Simulation summary

Task: estimate the r2SCAN result for PdAuAgIn (P4_2/mmc).
Answer: calculated E_gap 0.00 eV

Task: estimate the HISS+SOC result for K2YBiS4 (P2/m).
Answer: calculated E_gap 2.50 eV

Task: estimate the GW (G0W0@HSE06) result for B5N3PAs (Imm2) (4 GPa).
Answer: calculated E_gap 1.55 eV

Task: estimate the LDA (VWN) result for Ca2AuB (R3m).
Answer: calculated E_gap 0.00 eV

Task: estimate the HSE06 result for CsRb2Au3Sb2 (R-3m).
Answer: calculated E_gap 1.61 eV

Task: estimate the GAM result for FeSi-type RuSi (P213) (-3% biaxial strain in the (111) plane, other dimensions held) (remark: doubtful: the gap is so narrow that the bands may be crossed or inverted).
Answer: calculated E_gap 0.11 eV
As measured, unstrained RuSi (P213) has a band gap of 0.26 eV (electrical transport).

Task: estimate the revM06 result for Ba2BiNbO6 (C2/m) (uniaxially strained by +1.6% along [001]).
Answer: calculated E_gap 4.89 eV
When Ba2BiNbO6 (double perovskite, R-3) is measured, the band gap is 2.8 eV (film, 300 K, UV-vis-NIR absorption).

Task: estimate the PBEsol result for CdHg4Zn3S8 (R3m).
Answer: calculated E_gap 0.16 eV

Task: estimate the r2SCAN+D3(BJ)-ATM result for Pd5InAs (P4/mmm).
Answer: calculated E_gap 0.00 eV

Q: What does HSEsol give for Ir6Ge2Si (P-6)?
A: The calculated E_gap is 0.00 eV.

Q: What does HSE12s give for KZn4P3 (R-3m)?
A: The calculated E_gap is 1.24 eV.

Q: What does r2SCAN give for Hf2GaAl (Fm-3m)?
A: The calculated E_gap is 0.00 eV.